At the LDA level, tetragonal ordered PbS0.5Se0.5 (P4/nmm, no. 129) shows a volume of 25.8 Å³/atom.
At the PBEsol level, a two-dimensional (2D) nanosheet of thallium oxide Tl4O3 (biaxially strained in plane by -2%) shows an ionization energy of 4.40 eV.
Measurements on unstrained TiO2 (anatase, I41/amd) find a smallest direct gap of 3.5 eV. According to GFN1-xTB (tight binding), TiO2(B) (C2/m) (+3% biaxial strain in the (001) plane, other dimensions held) has a calculated smallest direct gap of 2.092 eV.
According to MACE-MPA-0 (machine-learned potential), monoclinic Ni3PtGe2Si2 (Pm, no. 6) has a lowest optical phonon at the zone centre (negative if imaginary) of 79.96 cm⁻¹.
At the PET-OMat-S (machine-learned potential) level, cubic lanthanum titanium iron oxide La2TiFeO6 (Fm-3m, no. 225) (remark: without LO-TO splitting) shows a highest zone-center phonon frequency of 749 cm-1.
Measurements on unstrained SiC (8-layer polytype, P63mc) find a volume of 10.34 Å³/atom (diffraction). At the EDIP (force field) level, 8H-carborundum ((10-10) plane strained biaxially by +3%) shows a volume of 10.8 Å³/atom.
At the PBE level, HfSnSe4 (Imma) shows a density of states within about 0.4 eV of the Fermi level of 0.253 states/eV per atom.
At the PBE level, monoclinic Al3Cu5 intermetallic (P2/m, no. 10) (with the lattice vectors of Ni3Cu5) shows a density of states within about 0.2 eV of the Fermi level of 0.212 states/eV per atom.
According to PBEsol, monoclinic ordered Sn1.5Ge1.5N4 (Pm, no. 6) has a shortest distance from Sn to its first shell of neighbours of 1.992 Å and a longest distance from Sn to its first shell of neighbours of 2.079 Å.
According to EAM (force field), orthorhombic Fe4Co3Pd intermetallic (Cmmm, no. 65) (remark: without LO-TO splitting) has a highest zone-center phonon frequency of 295 cm-1.
In the lab, unstrained LaAlO3 (perovskite, R-3c) shows a band gap of 5.6 eV. According to r²SCAN, cubic perovskite lanthanum aluminum oxide (uniaxial [111] strain of +0.8%) has a calculated band gap of 3.99 eV.
According to PBEsol, PdPtI4 (Pc) has a formation energy of -0.40 eV/atom.
According to LAK, YInAl2N4 (R3m) has a mean electron effective mass of 0.55 m_e.
At the rev-vdW-DF2 level, SnZnS2 (Pm) (-1.5% biaxial strain in the (010) plane) shows a volume of 24.2 Å³/atom.
According to PET-OMAD-S (machine-learned potential), tetragonal CsBrF (I4/mmm, no. 139) ((001) plane strained biaxially by -0.75%) has an energy relative to the unstrained cell of 0.407 meV/atom and a mean in-plane stress, positive in tension of -0.292 GPa.
At the PBE level, monoclinic tantalum tungsten titanium nitride TaWTiN3 (Cm, no. 8) (uniaxial [010] strain of +0.5%) (remark: doubtful) shows a density of states within about 0.2 eV of the Fermi level of 0.095 states/eV per atom.
According to CHGNet 0.3.0 (machine-learned potential), tetragonal strontium aluminum titanium oxide SrAl2TiO6 (P4/mmm, no. 123) has an elastic constant C44 of 83.18 GPa, a Poisson's ratio (Hill average) of 0.299, a longitudinal speed of sound in a polycrystal of 8.419 km/s, a transverse speed of sound in a polycrystal of 4.507 km/s and an elastic Debye temperature of 693.1 K.
According to PBEsol, tetragonal ordered AlP0.75As0.25 (I-42m, no. 121) has a bulk modulus of 83 GPa.
According to MACE-MPA-0 (machine-learned potential), monoclinic Ti2HfSiO8 (C2/m, no. 12) has a bulk modulus of 215 GPa.
According to PET-OMAD-S (machine-learned potential), tetragonal iron silicide Fe2Si3 (P-4c2, no. 116) (uniaxial [100] strain of +1.5%) has a volume of 11.7 Å³/atom.
At the PW91 level, trigonal ordered Al0.5Ga0.5N (P3m1, no. 156) shows a volume of 11.4 Å³/atom.
At the PBEsol level, Mg3FeF8 (Cmmm) (+1.8% shear strain between [010] and [100]) shows a net magnetic moment of 0.33 μB/atom.
According to BLYP, hexagonal tungsten platinum germanide WPtGe (P-62m, no. 189) has a calculated band gap of 0.00 eV.
In experiments on PbTiO3 (P4mm) at ambient pressure, the volume is 12.68 Å³/atom (298 K, diffraction). At the PBE level, tetragonal perovskite lead titanium oxide (at 4 GPa) shows a volume of 12.7 Å³/atom.
At the PBE level, tetragonal cerium molybdenum silicide CeMoSi (P4/nmm, no. 129) shows a density of states within about 0.2 eV of the Fermi level of 2.217 states/eV per atom.
According to PBEsol, Ba2Ag2CSe (P-6m2) (at 1.5 GPa) has a change in volume of -2.851 %.
Experimentally, BaTiO3 (P4mm) has a band gap of 3.3 eV (n-type). According to GW (G0W0 from PBE), orthorhombic perovskite barium titanium oxide ((010) plane strained biaxially by -3%) has a calculated band gap of 3.96 eV.
When TiN (Fm-3m) is measured, the density is 5.4 g/cm³ (cubic (fcc)) and a = 4.24 Å. At the PBE level, rock-salt TiN (Fm-3m) shows a density of 5.364 g/cm³, a mean distance to the nearest neighbour of 2.124 Å, a lattice constant a of 4.247 Å and a mean distance from the Ti site to its 6 nearest neighbours of 2.124 Å.
At the PET-OMat-S (machine-learned potential) level, FeSi-type RuSi (P213) (at 6 GPa) shows a volume of 12.9 Å³/atom.
At the MEAM (force field) level, tetragonal Fe3CoNi2 intermetallic (P4/mmm, no. 123) (ε_biax = +2% in the (001) plane, all other strains zero) shows an energy relative to the unstrained cell of 11.07 meV/atom and a mean in-plane stress, positive in tension of 7.343 GPa.
At the PBEsol level, tetragonal magnesium tin zinc oxide Mg2SnZnO4 (I4mm, no. 107) shows a volume of 11.6 Å³/atom.
At the MACE-MPA-0 (machine-learned potential) level, tetragonal Hf2MnNi intermetallic (P4/mmm, no. 123) (remark: without LO-TO splitting) shows a highest zone-center phonon frequency of 201 cm-1.